| formula | space group | case | expt. | theory | atomic volume [Å³/atom] |
|---|---|---|---|---|---|
| Bi₈Te₃ | R3̄m | - | - | TPSS | 35.4 |
| GeNi | C2/m | ε_biax = +0.5% in the (001) plane | unstrained GeNi (Pnma): volume 13.40 Å³/atom (diffraction) | r2SCAN+rVV10 | 13.2 |
| Au₃Sn | Fm3̄m | - | - | TM | 18.7 |
| Ga2AlAs3 | I-4m2 | -2.4% biaxial strain in the (001) plane | - | PBEsol | 22.2 |
| AlIrY | P6̄2m | - | - | PBEsol | 18.7 |
| Bi2TeO6 | Cmce | at 6 GPa | - | PET-OMat-S (machine-learned potential) | 13.2 |
| AuSnSb | F-43m | - | - | PET-OMat-S (machine-learned potential) | 26.8 |
| AgCuHgS₄Si | I4̄ | - | - | PBEsol | 20.1 |